Calculated properties

Calculations on FeK3O2 (P41212) with WC yield a largest spin moment on one atom of 2.731 μB. With HSE06, we obtain for the (110) surface of NiAgRb2F6 (Fm-3m) (d_slab = 11.9 Å) a largest spin moment on one atom of 1.296 μB. With HSE06, we obtain for Ba6Ni2S7O (C2) a largest spin moment on one atom of 1.301 μB. Calculations on TiAgF6 (P-1) with r2SCAN yield a largest spin moment on one atom of 0.647 μB. Calculations on VRb2F2Cl4 (C2/m) with r2SCAN yield a largest spin moment on one atom of 0.799 μB. With r2SCAN, we obtain for the (010) surface of V3Se4 (C2/m) (d_slab = 8.3 Å) (remark: not the ground state) a largest spin moment on one atom of 2.312 μB. With r2SCAN, we obtain for a substitutional Ir impurity at the Si site (Ir_Si) in beta-distrontium silicate (P21/c) (1/4 substitution) (remark: doubtful: the result may have an error that comes from the set-up or the analysis) a largest spin moment on one atom of 1.308 μB. With optB88-vdW+U, we obtain for Li5CrCl8 (Cmmm) a largest spin moment on one atom of 3.088 μB. Calculations on ErCsS2 (R-3m) with PBEsol yield a largest spin moment on one atom of 2.782 μB. Calculations on a substitutional F impurity at the O site (F_O) in CaWO4 (calcium wolframate) (I41/amd) (1/24 substitution) with EV93 (remark: doubtful: differences from other cells or methods may come from unequal k-meshes, smearings or other settings) yield a largest spin moment on one atom of 0.634 μB. With HSEsol, we obtain for VW4O12 (I4/mmm) a largest spin moment on one atom of 1.951 μB. Calculations on MnVRb2F6 (Fm-3m) with PBEsol yield a largest spin moment on one atom of 4.365 μB. Calculations on TmNaS2 (R-3m) with HSE06 yield a largest spin moment on one atom of 1.990 μB. Calculations on Cs2RbCrF6 (Fm-3m) with PBEsol yield a largest spin moment on one atom of 2.499 μB, a Poisson's ratio (Hill average) of 0.322, a longitudinal speed of sound in a polycrystal of 3.562 km/s, a transverse speed of sound in a polycrystal of 1.827 km/s and an elastic Debye temperature of 228.6 K. In experiments on Mo2Cu3O9 (monoclinic P2_1/m, P21/m), the ordered moment is 0.5 μB (for Cu, 1.6 K, neutron powder diffraction). With LDA+U, we obtain for Mo2Cu3O9 (P-1) a largest spin moment on one atom of 0.636 μB. With r2SCAN, we obtain for the (11-20) surface of WMnBaO6 (P312) (d_slab = 5.1 Å) a largest spin moment on one atom of 2.397 μB. Calculations on the (100) surface of UPAs (P4/nmm) (3.8 Å film) with PBEsol yield a largest spin moment on one atom of 0.000 μB. Calculations on the (110) surface of CrSr2BaF8 (P-1) (d_slab = 10.6 Å) with HSE06 yield a largest spin moment on one atom of 3.293 μB. Calculations on Mg3VO4 (Cmmm) with r2SCAN+D3(BJ) yield a largest spin moment on one atom of 2.312 μB. With MS-PBEl, we obtain for V substituting for Hf in Ba3Hf2O7 (I4/mmm) (1 in 4) a largest spin moment on one atom of 0.988 μB. Calculations on InMoF6 (R-3) with PBEsol yield a largest spin moment on one atom of 1.912 μB. Calculations on the (110) surface of VK2Br6 (C2/m) (d_slab = 11.7 Å) with vdW-DF2 yield a largest spin moment on one atom of 1.263 μB. Calculations on InIrMg2O6 (R3) with LDA (remark: not the ground state; doubtful: the moment doesn't fit the electron count, so bands are partly filled on this k-mesh) yield a largest spin moment on one atom of 0.090 μB. Calculations on the (111) surface of Rb2MnI6 (Fm-3m) (12.8 Å film) with mTASK yield a largest spin moment on one atom of 4.014 μB.